DFT results

compound & symmetry & experiment & theory & shear modulus μ [GPa] & elastic modulus (E) [GPa] \\
\hline
AlTi$_{4}$N$_{3}$ MAX phase & - & shear modulus 127 GPa (polycrystal, under 1 vol% TiN), Young's modulus 310 GPa (polycrystal, 295 K, ultrasonic pulse-echo) & DFT-r2SCAN & 164 & 391 \\
V$_{5}$W$_{3}$O$_{20}$ & P1 & - & r2SCAN+U & 52 & 137 \\
SrPd & Cmcm & - & DFT-r2SCAN & 20 & 53 \\
Zr$_{3}$Ga$_{3}$Al & C2/m & - & r2SCAN+rVV10 & 79 & 195 \\
PbSn$_{3}$ & P$\bar{4}$m2 & - & r2SCAN+rVV10 & 20 & 52 \\
Ti$_{2}$NiAl & I4/mmm & - & DFT-r2SCAN & 67 & 173 \\
tungsten digermanide & Pnma & - & DFT-r2SCAN & 130 & 316 \\
Ge$_{2}$V$_{2}$O$_{7}$ & C2/c & - & r2SCAN+U & 44 & 116 \\